AgAu2Cu9 (P-3m1)
functional: MACE-MPA-0 (machine-learned potential)
remark: without LO-TO splitting
top optical phonon: 208 cm⁻¹

La2Au3Cu (Pmm2)
functional: PBEsol
remark: without LO-TO splitting
top optical phonon: 189 cm⁻¹

YBaTe₂F (No. 123)
functional: r2SCAN
remark: without LO-TO splitting
top optical phonon: 383 cm⁻¹

ZnHg₂PbS₄ (No. 121), on the lattice of CdHg2ZnS4
functional: PBEsol
remark: without LO-TO splitting
top optical phonon: 337 cm⁻¹

PbSi5C2 (Amm2)
functional: PET-OMAD-S (machine-learned potential)
remark: without LO-TO splitting
top optical phonon: 749 cm⁻¹

CuAlTe2 (I-42d), +1.5% biaxial strain in the (100) plane
functional: PBEsol
remark: without LO-TO splitting
top optical phonon: 312 cm⁻¹

Sb₂Se₂Te (No. 160)
functional: rVV10
remark: without LO-TO splitting
top optical phonon: 178 cm⁻¹

PTaO4 (Cm)
functional: SevenNet-l3i5 (machine-learned potential)
remark: without LO-TO splitting
top optical phonon: 873 cm⁻¹

ScAuZnAl (F-43m)
functional: PET-OMAD-S (machine-learned potential)
remark: without LO-TO splitting
top optical phonon: 241 cm⁻¹

GaRuMg (No. 47)
functional: r2SCAN
remark: without LO-TO splitting
top optical phonon: 317 cm⁻¹

VInO₄-III
functional: PBEsol
remark: without LO-TO splitting
top optical phonon: 931 cm⁻¹
experimental value: highest zone-centre phonon = 918 cm⁻¹ (Raman)

MgKAsCl₆ (No. 149)
functional: PBEsol
remark: without LO-TO splitting
top optical phonon: 316 cm⁻¹